Simulation summary

Calculations on tetragonal CrCuAl(110) (P4/nmm) (film 8.3 angstroms in thickness) with r2SCAN+rVV10 yield a surface formation energy of 2.22 J/m².

With DFT (LDA), we obtain for an isolated sheet of rhombohedral PtS2 (R-3m) (2 layers thick) an IP of 6.15 eV.

Calculations on tetragonal Ag6InSb (I4/mmm) with DFT (r2SCAN) yield a cell parameter a of 5.069 Å, a c lattice constant of 12.02 Å, a ρ of 9.503 g/cc, an average nearest-neighbor distance of 2.883 Å and an average distance from Ag to its 10 nearest neighbors of 2.947 Å.

With MS0, we obtain for an isolated sheet of monoclinic ordered GaTe0.5Se0.5 (C2/m) (1-layer slab) a direction-averaged hole mass mh (harmonic mean) of 2.897 m₀.

Calculations on the (110) surface of In2TeS (Pmn21) (6.3 Å film) with DFT-PBEsol yield an average nearest-neighbor distance of 2.610 Å, a film thickness (nucleus to nucleus) of 3.714 Å and a minimum interatomic distance of 2.530 Å.

Calculations on a (11-20) film of Ru2Co2NiAl5 (about 8 Å thick (on the ordered crystal's own axes), with Ga for the outermost Al) with hybrid DFT (HSE06) yield a calculated Eg of 0.00 eV.

Calculations on triclinic GaSeTe (P1) with HSEsol yield a CBM effective mass of 0.25 m₀.

Calculations on a thin film exposing the (10-10) face of WTi2O6 (roughly 13 angstroms thick, using the ordered phase's crystallographic axes, outermost titanium atoms replaced by molybdenum) with MS0 (remark: doubtful) yield a WF of 3.23 eV.

Calculations on monoclinic VPt3 (P21/m) with MGGAC yield a N(E) within ~0.4 eV of EF of 0.803 states/eV per atom.

Calculations on monoclinic Pd5Al2 (C2/c) with LDA (VWN) yield a N(E) within ~0.4 eV of EF of 0.366 states/eV per atom.

Calculations on monoclinic Li2IrI5Br (Cm) with HSE06+D3(BJ) yield an average volume per atom of 27.8 A^3/atom.

Calculations on tetragonal Cr4ZnGaS8 (I-4m2) with HSEsol yield a highest spin magnetic moment among all atomic sites of 3.004 Bohr magnetons.

Calculations on the I_Se defect (5-fold site) in orthorhombic BaSe3 (Cmcm) (1 out of 24) with hybrid DFT (HSE06) yield a calculated largest spacing between adjacent energy levels near the Fermi level of 1.053 eV and a calculated highest occupied to lowest unoccupied eigenvalue gap of 0.000 eV. Measurements on undoped BaSe3 (P-421m) find a band gap of 1.6 eV (powder, optical absorption edge).

With DFT (LDA), we obtain for the (100) surface of Mg2Rh3In (Cmmm) (11.0 Å film) (remark: doubtful: it includes the strain energy of another functional's geometry) a surface formation energy of 1.88 J/m².

With PET-OMat-S (machine-learned potential), we obtain for a neutral V-on-Mn antisite in TaVMn2Ir2Al2 (P-4m2) (32-atom cell, from the pure elements) a ΔEf of 0.65 eV.

Calculations on the Al_Si defect (12-fold site) in trigonal Ti10Si7 (P-31m) (1 out of 14) with DFT (LDA) (remark: doubtful: it includes the strain energy of another functional's geometry) yield a substitution energy E_sub of 1.28 eV.

Calculations on the Nb_Na^{0} defect in cubic Na3NbSe4 (I-43m) (supercell size: 32 atoms, reference: pure elements) with r2SCAN+D3(BJ) (remark: doubtful: it includes the strain energy of another functional's geometry) yield a ΔEf of 3.17 eV.

Calculations on the Ge_Al defect in hcp Al (2.08% Ge-doped) with MS-B86bl yield a N(E) within ~0.4 eV of EF of 0.428 states/eV per atom.

With PET-OMat-S (machine-learned potential), we obtain for the Ti_Nb defect in cubic Nb2Ru6B (Fm-3m) (1 out of 8) a substitution energy E_sub of -0.19 eV.

Calculations on Ga3SiCP3 (Pm) with DFT (r2SCAN) yield an E_f of -0.20 eV/atom.

With r2SCAN+rVV10, we obtain for tetragonal CaRh2GaGe (I4mm) a N(E) within ~0.4 eV of EF of 0.385 states/eV per atom.

Calculations on monoclinic Y4RhNi(001) (C2/c) (film 7.6 angstroms in thickness) with DFT (r2SCAN) yield a N(E) within ~0.2 eV of EF of 1.030 states/eV per atom.

Calculations on cubic Sr3NBi (Pm-3m) with GW (G0W0@r2SCAN) yield a calculated largest spacing between adjacent energy levels near the Fermi level of 0.387 eV and a calculated highest occupied to lowest unoccupied eigenvalue gap of 0.387 eV. In the lab, it shows a band gap of 0.89 eV (powder, diffuse reflectance).

With DFT (LDA), we obtain for monoclinic SnGeSSe3 (P21/m) an average volume per atom of 22.4 A^3/atom.